First-principles data

Task: estimate the PBEsol result for Si2N2O (Cmc21) (+3% biaxial strain in the (001) plane).
Answer: volume 12.6 Å³ per atom
As measured, unstrained Si2N2O (Cmc21) has a volume of 11.76 Å³/atom (diffraction).

Task: estimate the PET-MAD-S 1.6 (machine-learned potential) result for CdHg₃Zn₂S₆ (P3m1).
Answer: volume 23.7 Å³ per atom

Q: What does r²SCAN give for LiPOS (P3m1) (remark: doubtful: it includes the strain energy of another functional's geometry)?
A: The formation energy is -0.68 eV per atom.

Task: estimate the rVV10 result for MoO3-II (P21/m) (+1.6% uniaxial strain along [010]).
Answer: longest distance from Mo to its first shell of neighbours 1.976 Å and mean transverse strain -0.764 %

Task: estimate the rev-vdW-DF2 result for BaSnS2 (P21/c).
Answer: hole mass (harmonic mean over directions) 0.479 m_e

Task: estimate the r²SCAN result for SnPtS3Se (Ima2).
Answer: formation energy -0.47 eV per atom

Task: estimate the PBEsol result for magnesium tantalate (P4̄2₁m).
Answer: density 7.709 g/cm³, mean distance to the nearest neighbour 1.925 Å, lattice constant a 4.714 Å and lattice constant c 9.349 Å

Q: What does SevenNet-0 (machine-learned potential) give for A15 V₃Pb?
A: The volume is 15.9 Å³ per atom.
When it is measured, the volume is 15.04 Å³/atom (diffraction).

Task: estimate the PET-OMat-S (machine-learned potential) result for Al₂PAs (R3m) (under uniaxial strain of -1.5% in the [11̄00] direction).
Answer: energy relative to the unstrained cell 1.789 meV/atom and uniaxial stress, positive in tension -1.702 GPa

Q: What does PBE give for titanium orthosilicate (R3̄m) (under an applied pressure of 4 GPa)?
A: The hole mass (harmonic mean over directions) is 1.129 m_e.

Task: estimate the MACE-MPA-0 (machine-learned potential) result for SbAl2P3 (P3m1).
Answer: volume 23.4 Å³ per atom

Task: estimate the PBEsol result for Co₃Ni₂Si₁₀ (C2/m) (under uniaxial strain of +1% in the [001] direction).
Answer: longest distance from Si to its first shell of neighbours 2.685 Å and mean transverse strain -0.242 %

Q: What does LDA give for IrMn (P4/mmm) (+3% uniaxial strain along [110])?
A: The volume is 12.3 Å³ per atom.
Measurements on unstrained IrMn (P4/mmm) find a volume of 13.53 Å³/atom (diffraction).

Q: What does PBE give for ZrTi3O8 (Cm) (+1.5% shear strain between [001] and [010])?
A: The shear stress is 0.695 GPa.

Task: estimate the r²SCAN result for YBa2Cu3O7 (Pmmm) (+1% uniaxial strain along [100]) (remark: doubtful).
Answer: density of states within about 0.4 eV of the Fermi level 0.284 states/eV per atom and energy relative to the unstrained cell 0.465 meV/atom

Task: estimate the r2SCAN+D3(BJ) result for InSb₃SeTe₅ (Cm) (remark: doubtful).
Answer: density of states within about 0.2 eV of the Fermi level 0.160 states/eV per atom

Task: estimate the PBE+SOC result for InGaPAs (P-4m2).
Answer: mean electron effective mass 0.04 electron masses

Q: What does revPBE give for RuCo₂PtAl₄ (Cmmm) (ε_biax = -0.5% in the (001) plane)?
A: The density of states within about 0.2 eV of the Fermi level is 0.348 states/eV per atom.

Task: estimate the PBE result for SbGaNAs (Pm).
Answer: volume 20.2 Å³ per atom

Q: What does PBE give for TaNb₄N₅ (R3̄m) (under an applied pressure of 4 GPa)?
A: The density of states within about 0.2 eV of the Fermi level is 0.443 states/eV per atom.

Q: What does PBEsol give for O3-NaRhO₂ (R3̄m) (ε_biax = -0.75% in the (0001) plane) (remark: without LO-TO splitting)?
A: The highest zone-center phonon frequency is 523 cm⁻¹.

Task: estimate the PBE+D3(BJ) result for W₂MoReS₈ (Imm2) (under uniaxial strain of -3.6% in the [100] direction).
Answer: volume 16.9 Å³ per atom

Q: What does SevenNet-0 (machine-learned potential) give for SrCaFe₂Bi₄ (P4mm) (remark: not the ground state)?
A: The formation energy is -0.16 eV per atom.

Q: What does PET-OMat-S (machine-learned potential) give for Co₂Ni₂Cu (R3̄m)?
A: The volume is 11.0 Å³ per atom.